Computed values

Ca6PtO8 (Fm-3m) by DFT-r2SCAN (remark: without LO-TO splitting) -> highest phonon wavenumber at q = 0 (without LO–TO splitting) 527 cm-1
Ti6O (P-31m), +2% strain along [11-20], no Poisson relaxation by DFT-r2SCAN (remark: without LO-TO splitting) -> highest phonon wavenumber at q = 0 (without LO–TO splitting) 493 cm-1
BAl2N3 (Cc), (100) in-plane biaxial strain of +1% by DFT-PBEsol (remark: without LO-TO splitting) -> highest phonon wavenumber at q = 0 (without LO–TO splitting) 838 cm-1
SC16 GaAs (Pa-3), +3% uniaxial strain along [001] by DFT-PBEsol (remark: without LO-TO splitting) -> highest phonon wavenumber at q = 0 (without LO–TO splitting) 243 cm-1 [observed: unstrained GaAs (F-43m): highest zone-centre phonon = 269.1 cm⁻¹ (polycrystal, 295 K, micro-Raman)]
AlSr2SbO6 (I4/m) by DFT-PBEsol (remark: without LO-TO splitting) -> highest phonon wavenumber at q = 0 (without LO–TO splitting) 786 cm-1
Nb4WCr (P4/mmm) by SevenNet-l3i5 (machine-learned potential) (remark: without LO-TO splitting) -> highest phonon wavenumber at q = 0 (without LO–TO splitting) 241 cm-1
TiS2 (P21/c) by DFT-r2SCAN (remark: without LO-TO splitting) -> highest phonon wavenumber at q = 0 (without LO–TO splitting) 413 cm-1
NbAlBa2O6 (Fm-3m) by optPBE-vdW (remark: without LO-TO splitting) -> highest phonon wavenumber at q = 0 (without LO–TO splitting) 732 cm-1
BiZrY (P4/nmm) by SevenNet-0 (machine-learned potential) (remark: without LO-TO splitting) -> highest phonon wavenumber at q = 0 (without LO–TO splitting) 150 cm-1
AlBNAs (Pmm2) by DFT-PBEsol (remark: without LO-TO splitting) -> highest phonon wavenumber at q = 0 (without LO–TO splitting) 868 cm-1
Ga4HgP4S (R3m) by DFT-PBEsol (remark: without LO-TO splitting) -> highest phonon wavenumber at q = 0 (without LO–TO splitting) 379 cm-1
IrV3Zr2 (R-3m) by DFT-r2SCAN (remark: without LO-TO splitting) -> highest phonon wavenumber at q = 0 (without LO–TO splitting) 343 cm-1
NiCoTe2O2 (P4mm), +2.4% (001) biaxial strain, out-of-plane dimension fixed by DFT-PBEsol (remark: without LO-TO splitting) -> highest phonon wavenumber at q = 0 (without LO–TO splitting) 510 cm-1
monoclinic NbAlO4 (C2/m), +3% [010] uniaxial strain by DFT-r2SCAN (remark: without LO-TO splitting) -> highest phonon wavenumber at q = 0 (without LO–TO splitting) 934 cm-1
Ge2In2STe4 (P-3m1), cell parameters taken from Sn2In2STe4 by rVV10 (remark: without LO-TO splitting) -> highest phonon wavenumber at q = 0 (without LO–TO splitting) 165 cm-1
ZnLiCsF6 (P312), +3% shear deformation between [11-20] and [1-100] by DFT-r2SCAN (remark: without LO-TO splitting) -> highest phonon wavenumber at q = 0 (without LO–TO splitting) 497 cm-1